According to r2SCAN meta-GGA, Ge3SiO8 in C2, no. 5 (+1% isotropic strain within the (001) plane) has a hole mass (harmonic mean over directions) of 2.762 m_e, an energy relative to the unstrained cell of 0.074 meV/atom and a mean in-plane stress, positive in tension of 0.469 GPa.
At the r2SCAN meta-GGA level, CoNi2B3 in Amm2, no. 38 shows a density of states within about 0.4 eV of the Fermi level of 0.365 states/eV per atom.
At the DFT (PBE) level, W3MoTe8 in P-6m2, no. 187 (-1.2% [11-20] uniaxial strain) shows a hole mass (harmonic mean over directions) of 0.523 m_e.
According to r2SCAN meta-GGA, TiNbC2 in P6_3mc, no. 186 has a calculated band gap of 0.00 eV.
According to DFT-LDA, InAl3Sb4 in P-4m2, no. 115 (same cell size and shape as GaAl3Sb4) has a bulk modulus of 66 GPa.
At the DFT (PBEsol) level, Sr2HfZrO6 in P4/mmm, no. 123 (same cell size and shape as Sr2HfTiO6) (remark: doubtful) shows a hole mass (harmonic mean over directions) of 1.164 m_e.
At the DFT (PBE) level, Ru2CuAl6 in C2/m, no. 12 (pressurized to 5 GPa) shows a lattice constant a of 8.885 Å, a lattice constant b of 3.147 Å, a lattice constant c of 9.452 Å, a density of 5.741 g/cm³, a mean distance to the nearest neighbour of 2.579 Å and a shortest distance from Ru to its first shell of neighbours of 2.577 Å.
At the DFT (PBE) level, YFeGa3 in P4/mmm, no. 123 shows a largest spin moment on one atom of 1.800 μB.
At the PW91 level, Be2Ru in P6_3/mmc, no. 194 shows a density of states within about 0.4 eV of the Fermi level of 0.626 states/eV per atom.
In the lab, unstrained ZnS (15-layer polytype, R3m) shows a volume of 19.85 Å³/atom (diffraction). At the DFT (PBE) level, 15R-ZnS in R3m, no. 160 (-3% isotropic strain within the (0001) plane) shows a volume of 19.3 Å³/atom.
At the r2SCAN meta-GGA level, Cd5HgSe3Te3 in Cm, no. 8 shows a volume of 32.1 Å³/atom.
According to PET-OMat-S (machine-learned potential), Mn6SnBi in P-6m2, no. 187 (remark: without LO-TO splitting) has a highest zone-center phonon frequency of 329 cm-1.
At the PBE0@PBE level, GeSiC2 in P-6m2, no. 187 shows a calculated band gap of 2.84 eV.
According to PET-OMat-S (machine-learned potential), S in Pm-3m, no. 221 (pressurized to 4.5 GPa) has an enthalpy relative to the P3221 structure of 353.4 meV/atom.
At the r2SCAN meta-GGA level, LaSc4InN6 in C2/m, no. 12 shows a mean distance from the La site to its 6 nearest neighbours of 2.474 Å.
According to rev-vdW-DF2, Ge4SSe3 in Pm, no. 6 (+0.5% [010] uniaxial strain) (remark: doubtful) has a hole mass (harmonic mean over directions) of 0.472 m_e.